DFT results

Task: estimate the HSE06 result for a two-dimensional structure of CaPb2Br6 (C2/m) (1 layer).
Answer: calculated lowest direct bandgap 4.220 eV

Experimentally, YVO4 (I41/amd) has a band gap of 3.5 eV (host of activated phosphor).
Task: estimate the sX-LDA result for scheelite-type YVO4 (I4_1/a).
Answer: calculated lowest direct bandgap 4.497 eV

Task: estimate the HSE06 result for the (11-20) face of Li4SrBi2 (R-3m) (9.5 Å film).
Answer: calculated lowest direct bandgap 1.200 eV

Task: estimate the HSE06 result for the (100) face of K2MgGeSe4 (I-42m) (11.9 Å film).
Answer: calculated lowest direct bandgap 3.197 eV

Task: estimate the r2SCAN+rVV10 result for the (110) surface of MgSO4 (I41/amd) (9.3 Å film).
Answer: calculated lowest direct bandgap 5.963 eV

Task: estimate the r2SCAN result for the (11-20) face of CaAl2Si2-type BaMg2As2 (13.4 Å film).
Answer: calculated lowest direct bandgap 1.752 eV

Q: What does HSE06 give for the (11-20) face of CsAcSSe (R3m) (4.5 Å film)?
A: The calculated lowest direct bandgap is 3.194 eV.

Q: What does PBEsol give for the (110) face of B4CO4 (I-4) (12.1 Å film)?
A: The calculated lowest direct bandgap is 4.632 eV.

Q: What does r2SCAN+D4 give for the (11-20) face of In2Al2NP3 (P3m1) (7.7 Å film)?
A: The calculated lowest direct bandgap is 1.469 eV.

Task: estimate the HISS result for the (10-10) face of Sc2Zn2O5 (P-3m1) (11.0 Å film).
Answer: calculated lowest direct bandgap 4.551 eV

Q: What does HSE06+D3(BJ) give for a two-dimensional structure of Th2S2SeH2 (R-3m) (3 layers)?
A: The calculated lowest direct bandgap is 3.661 eV and the hole effective mass (harmonic mean over directions) is 0.902 m₀.

Task: estimate the HSE06+D3(BJ) result for Hf3S2SeTe3 (P31m).
Answer: calculated lowest direct bandgap 1.227 eV

Q: What does SCAN+rVV10 give for the (110) face of LiAlO2 (I4_1/amd) (9.6 Å film)?
A: The calculated lowest direct bandgap is 4.353 eV.

As measured, bulk SiO2 (P42/mnm) has an optical gap of 8.75 eV (single crystal, 290 K, optical absorption threshold).
Q: What does r2SCAN+D4 give for the (101) face of cristobalite SiO2 (P4_12_12) (8.2 Å film)?
A: The calculated lowest direct bandgap is 6.284 eV.

Q: What does HSEsol give for a two-dimensional structure of HfPt4S2Se8 (Cm) (2 layers)?
A: The calculated lowest direct bandgap is 1.178 eV.

Task: estimate the HISS+SOC result for Tl2HfSe3 (P2_1/m).
Answer: calculated lowest direct bandgap 1.281 eV